We ran r²SCAN on Ti2NbVN4 [#65] and found that its a is 5.995 angstrom, its b is 8.512 angstrom, its cell parameter along the c axis is 3.007 angstrom, its ρ is 6.397 g/cm³ and its mean NN distance is 2.104 angstrom.
When GaBPSb [#156] is calculated with PBEsol (remark: without LO-TO splitting), the top zone-centre optical mode is 669 1/cm.
We ran HSEsol on CaSn2Sb2 [#164] and found that its calculated energy gap is 0.00 eV.
We ran PBEsol on B2 rhodium aluminide (uniaxial strain ∥ [111]: -1%) and found that its bulk resistivity at room temperature is 4.3 μΩ cm.
We ran GW (G0W0 from PBE) on 2H-aluminum nitride and found that its calculated energy gap is 5.77 eV. Experiment gives AlN (P63mc) a band gap of 6.1 eV (wurtzite, single crystal, 1.7 K, optical reflectance plus estimated exciton binding energy).
We ran PBEsol on ordered KI0.5Cl0.5 [#123] and found that its longitudinal sound velocity vl (polycrystalline) is 2.999 km s⁻¹, its transverse acoustic velocity vT in polycrystalline form is 1.664 km s⁻¹ and its θD from the mean sound velocity is 164.6 K.
We ran PET-OMAD-S (machine-learned potential) on antiperovskite Ca3NBi [Pm-3m] and found that its cell volume per atom is 22.7 Å³ per atom. Measurements on Ca3NBi (Pm-3m) find a volume of 23.36 Å³/atom (diffraction).
When CuAu-ordered Ga0.5Al0.5N [#115] is calculated with PBE, the calculated energy gap is 2.83 eV.
We ran GW (G0W0 from PBE) on ScAl2N3 [P3m1] and found that its calculated energy gap is 4.05 eV.
When RhCuAl2 [#156] is calculated with PBEsol, the min. optical phonon freq. at Γ (imag. as negative) is 92.10 1/cm, the phonon resistivity ρph perpendicular to c at T = 300 K is 11.31 μΩ cm, the e-ph resistivity at 300 K (I ∥ c) is 11.05 μΩ cm, the λ is 0.415 and the electron MFP at 300 K is 9.114 nm.
We ran MACE-MPA-0 (machine-learned potential) on rock-salt ScP [Fm-3m] (at 16 GPa) and found that its cell volume per atom is 16.6 Å³ per atom. In the lab, ScP (Fm-3m) at ambient pressure shows a volume of 18.74 Å³/atom (diffraction).
We ran PET-OMAD-S (machine-learned potential) on WTiC [#119] (remark: without LO-TO splitting) and found that its top zone-centre optical mode is 786 1/cm.